Q: What does r2SCAN give for HfMoNi2Ge4 (hafnium molybdenum nickel germanide) (P4mm)?
A: The crystallographic density D_x is 9.485 g/cc, the mean nearest-neighbour (NN) spacing is 2.510 Å, the a is 3.677 Å, the unit cell dimension c is 8.838 Å and the mean bond length between the Mo site and its 12 nearest neighbours is 2.797 Å.

Task: estimate the SevenNet-0 (machine-learned potential) result for LuRu2P2 (lutetium ruthenium phosphide) (I4/mmm).
Answer: B_0 154 GPa

Q: What does PBEsol give for GdPdZn2Al (Imm2)?
A: The density of states within about 0.2 eV of the Fermi energy is 0.597 states/eV per atom, the spin polarisation in the vicinity of the Fermi level is -7.93 %, the shear modulus (VRH average) is 22.31 GPa, the E_VRH is 61.98 GPa, the highest spin magnetic moment among all atomic sites is 6.959 Bohr magnetons and the polycrystalline Poisson's ratio ν (Hill average) is 0.389.

Task: estimate the GFN1-xTB (tight binding) result for ordered Si0.5Ge0.5 (P6_3mc).
Answer: volume 23.1 Å3/atom

Task: estimate the HSE06 result for the Ta-Mo compound TaMo2 (Cmcm).
Answer: lowest zone-center optical phonon frequency (negative if imaginary) 121.1 cm⁻¹

Task: estimate the r2SCAN result for Co4Sb3AsS4 (P1).
Answer: electron effective mass 2.36 m₀

Q: What does r2SCAN give for CaC2-III (C2/m) (remark: without LO-TO splitting)?
A: The highest phonon wavenumber at q = 0 (without LO–TO splitting) is 1931 cm⁻¹.
Measurements on CaC2 (I4/mmm) find a highest zone-centre phonon of 1860 cm⁻¹ (powder).

Q: What does PBEsol give for Co3SiAl2 (P4/mmm)?
A: The lowest zone-center optical phonon frequency (negative if imaginary) is 153.8 cm⁻¹.

Q: What does r2SCAN give for B19 VPt?
A: The density of states within about 0.2 eV of the Fermi energy is 0.950 states/eV per atom and the avg. Fermi velocity v_F is 3.365 10⁵ m/s.

Q: What does optB88-vdW give for La2Rh4ZnGe3 (lanthanum rhodium zinc germanide) (P-4m2)?
A: The density of states within about 0.2 eV of the Fermi energy is 0.684 states/eV per atom.

Task: estimate the r2SCAN result for ordered ScZn2Al0.5Ga1.5 (C222).
Answer: volume 16.8 Å3/atom

Q: What does PET-OMat-S (machine-learned potential) give for Ta4NiIr7 (C2/m) (-2% biaxial strain in the (001) plane) (remark: without LO-TO splitting)?
A: The highest phonon wavenumber at q = 0 (without LO–TO splitting) is 216 cm⁻¹.

Q: What does WC give for K2NiF4-type Ca2SiO4 ([001], [100] shear strain component = +4.5%)?
A: The lowest zone-center optical phonon frequency (negative if imaginary) is 201.9 cm⁻¹.

Q: What does PBEsol give for the Cd-Y-Ag compound CdY2Ag (P4/mmm)?
A: The computed E_g is 0.00 eV.

Q: What does PET-OMat-S (machine-learned potential) give for ZnHfN2 (zinc hafnium nitride) (I-42d)?
A: The shear modulus (VRH average) is 46.55 GPa, the E_VRH is 125.5 GPa, the elastic constant C11 is 167.4 GPa, the elastic constant C12 is 112.2 GPa, the elastic constant C13 is 120.0 GPa and the elastic constant C33 is 202.5 GPa.

Task: estimate the HSE06 result for the Y-Hf-Ru compound Y4HfRu (P4/mmm).
Answer: volume 27.5 Å3/atom